Calculated properties

Task: estimate the GGA-PBEsol result for InGa3O6 (space group #146) (under uniaxial strain of -0.75% in the [0001] direction).
Answer: calculated Eg 2.17 eV
Experiment gives (In0.25Ga0.75)2O3 (alloy) a band gap of 4.55 eV (film).

Q: What does WC give for ScZn2Ge2 (space group #139)?
A: The calculated Eg is 0.00 eV.

Q: What does GGA-PBE give for AlB5P6 (space group #8)?
A: The calculated Eg is 0.98 eV.

Task: estimate the r²SCAN result for Mg3ZnO4 (space group #166) (-3% equibiaxial strain in (0001)).
Answer: calculated Eg 4.03 eV

Q: What does rev-vdW-DF2 give for GaAlB2N4 (space group #156)?
A: The calculated Eg is 0.15 eV.

Q: What does HSE06@PBE give for a 2D sheet of Ga3Se2S?
A: The calculated Eg is 2.78 eV.

Task: estimate the DFT-LDA result for In4TeSe2S (space group P3m1).
Answer: calculated Eg 0.25 eV

Task: estimate the GGA-PBEsol result for MnPb (space group #198).
Answer: calculated Eg 0.00 eV

Q: What does B3PW91 give for GeTiO3 (space group #99)?
A: The calculated Eg is 3.15 eV.

Task: estimate the GW (G₀W₀@PBEsol) result for Al3GaAs4 (space group #215) (-0.75% equibiaxial strain in (111)).
Answer: calculated Eg 1.79 eV
In experiments on unstrained Ga0.25Al0.75As (alloy, F-43m), the band gap is 2.0 eV (300 K, indirect, Schottky barrier photoresponse).

Task: estimate the HSE06@PBE result for Zn5S2SeTe2 (space group #20).
Answer: calculated Eg 1.80 eV

Q: What does DFT-LDA give for La3YO6 (space group R-3) (-2% biaxial strain in the (0001) plane)?
A: The calculated Eg is 3.70 eV.

Task: estimate the BLYP result for MgCo6Si4Ge2 (space group P3m1) (+2% biaxial strain in the (0001) plane).
Answer: calculated Eg 0.00 eV

Q: What does r²SCAN give for B19 WIr (applied [001]–[010] shear of +1.12%)?
A: The calculated Eg is 0.00 eV.

Q: What does GGA-PBEsol give for forsterite (dimagnesium silicate) (space group #62) (uniaxially strained by +1.6% along [100], zero transverse strain)?
A: The calculated Eg is 4.63 eV.
Experiment gives unstrained Mg2SiO4 (forsterite, Pnma) a band gap of 8.8 eV (298 K, approximate value).

Q: What does PBE+D3(BJ) give for Ga2Al3As4Sb (space group #160) (remark: doubtful: the gap is so narrow that the bands may be crossed or inverted)?
A: The calculated Eg is 0.13 eV.

Task: estimate the revPBE result for TiW (space group #221) (+1% equibiaxial strain in (001)).
Answer: calculated Eg 0.00 eV

Q: What does optB88-vdW give for W3ReTe8 (space group #187) (at 4.5 gigapascals)?
A: The calculated Eg is 0.00 eV.

Task: estimate the vdW-DF-cx result for gallium(III) arsenide.
Answer: calculated Eg 0.23 eV
In the lab, it shows a band gap of 1.42 eV (sphalerite, 298 K).

Q: What does GGA-PBE give for a 2D sheet of WVSe4 (at the lattice parameters of WMoSe4)?
A: The calculated Eg is 0.00 eV.

Task: estimate the HSE result for Sc3InN4 (space group #65).
Answer: calculated Eg 1.88 eV

Q: What does DFT-LDA give for ZrW4C5 (space group #187) (at the lattice parameters of NbW4C5)?
A: The calculated Eg is 0.00 eV.

Task: estimate the LDA (VWN) result for BiSbSe2Te (space group #160) (+2.4% biaxial strain parallel to (0001), zero out-of-plane strain).
Answer: calculated Eg 0.28 eV
Experimentally, unstrained BiSbSe2Te (alloy, R-3m) has a band gap of 0.26 eV (5 K, onset of infrared transmittance).

Q: What does rSCAN give for CdZnSSe (space group #156)?
A: The calculated Eg is 1.01 eV.
When Cd0.5Zn0.5S0.5Se0.5 (wurtzite, P63mc) is measured, the band gap is 2.45 eV (film, 300 K, optical transmission).

Task: estimate the GGA-PBE result for GaPO4 (space group Pmc21) (on the lattice of GaVO4).
Answer: calculated Eg 1.80 eV
When unstrained GaPO4 (P3121) is measured, the band gap is 7.1 eV.

Q: What does AM05 give for MgZn3P2S (space group #123)?
A: The calculated Eg is 0.00 eV.

Task: estimate the r²SCAN result for HfTiW4 (space group F-43m) (+4.5% shear strain between [001] and [110]).
Answer: calculated Eg 0.00 eV

Task: estimate the GGA-PBEsol result for HfZr2Nb2C2N3 (space group #44) (uniaxially strained by +2.4% along [100], zero transverse strain).
Answer: calculated Eg 0.00 eV

Task: estimate the r²SCAN result for TaW2Mo2C5 (space group #156).
Answer: calculated Eg 0.00 eV

Task: estimate the GFN1-xTB (tight binding) result for ZrSi5N8 (space group #6) (at the lattice parameters of GeSi5N8).
Answer: calculated Eg 1.64 eV

Q: What does PBE+D3(BJ) give for Bi2TeSe (space group #156) (remark: doubtful: the gap is so narrow that the bands may be crossed or inverted)?
A: The calculated Eg is 0.14 eV.

Q: What does HSE06+D3(BJ) give for a 2D sheet of GeSnTe4?
A: The calculated Eg is 0.00 eV.